DFT results

compound	symmetry	case	theory	remark	result	measured
NiBNP	P-6m2	+1.2% (0001) biaxial strain	rev-vdW-DF2	-	calculated band gap 0.00 eV	-
Mn3Co4	R-3m	-	MEAM (force field)	-	volume 11.4 Å³ per atom	-
Ti3VO6	Cmmm	-	DFT-r2SCAN	-	magnetic moment 0.00 μB per atom	-
AuCuSn2	P-31m	-	PET-OMat-S (machine-learned potential)	-	volume 21.8 Å³ per atom	-
Au2InGaO4	C2/m	[001] axis strained uniaxially by -2%	rVV10+SOC	-	calculated band gap 0.00 eV	-
HfTaC2	P4/mmm	at 10 GPa	PET-OMAD-S (machine-learned potential)	-	lowest optical phonon at the zone centre (negative if imaginary) 159.3 cm⁻¹	-
Sn3S2Se4	P3m1	-	PET-OMAD-S+D3(BJ) (machine-learned potential)	doubtful: it relaxed to a cell whose proportions differ from the given one's by over 8%	volume 22.7 Å³ per atom	-
tetragonal lead titanate	P4mm	[001] axis strained uniaxially by +3%	DFT-PBE	doubtful: it relaxed to a cell whose proportions differ from the given one's by over 8%	volume 14.3 Å³ per atom	unstrained PbTiO3 (P4mm): volume 12.67 Å³/atom (158 K, diffraction)
ZrHfN2	P4/mmm	on the lattice of ZrTiN2	PET-OMat-S (machine-learned potential)	-	shear modulus (Hill average) 160.9 GPa; Young's modulus (Hill average) 419.1 GPa; elastic constant C11 549.8 GPa; elastic constant C12 335.7 GPa; elastic constant C13 163.8 GPa; elastic constant C33 748.1 GPa	-
stishovite (silica)	P4_2/mnm	-	MACE-MPA-0 (machine-learned potential)	-	elastic constant C44 226.6 GPa; Poisson's ratio (Hill average) 0.210; longitudinal speed of sound in a polycrystal 11.60 km/s; transverse speed of sound in a polycrystal 7.028 km/s; elastic Debye temperature 1150 K	C44 252 GPa (stishovite (rutile structure), 298 K), Poisson's ratio 0.204 (ultrasonic sound velocities), longitudinal speed of sound 11.78 km/s (stishovite, polycrystal, 298 K, ultrasonic interferometry), transverse speed of sound 7.36 km/s (stishovite, 298 K, isotropic average from elastic moduli), Debye temperature 1217 K (stishovite, from elastic constants, from room-temperature mean sound velocity)
ReMoTe4	P-6m2	-	DFT-PBE	-	density of states within about 0.2 eV of the Fermi level 0.512 states/eV per atom; spin polarisation near the Fermi level 29.67 %; largest spin moment on one atom 0.551 μB	-
Ba2SnGeF8	P4mm	-	r2SCAN+rVV10	-	lattice constant a 4.270 Å; lattice constant c 10.61 Å; density 5.306 g/cm³; mean distance to the nearest neighbour 2.266 Å	-
Zn2TiSnO6	R3	-	DFT-PBEsol	-	volume 10.9 Å³ per atom	-
Co5Cu3	Fmm2	-	revPBE	-	magnetic moment 1.03 μB per atom	-
Na2Bi2S3Te	Cm	+1.6% axial strain along [100] at fixed cross-section	PBEsol+D3	-	electron effective mass 0.21 electron masses	-
Sn2GeSiO8	I-4	+0.75% (100) biaxial strain	rigid-ion Morse (force field)	-	energy relative to the unstrained cell 0.088 meV/atom; mean in-plane stress, positive in tension 0.656 GPa	-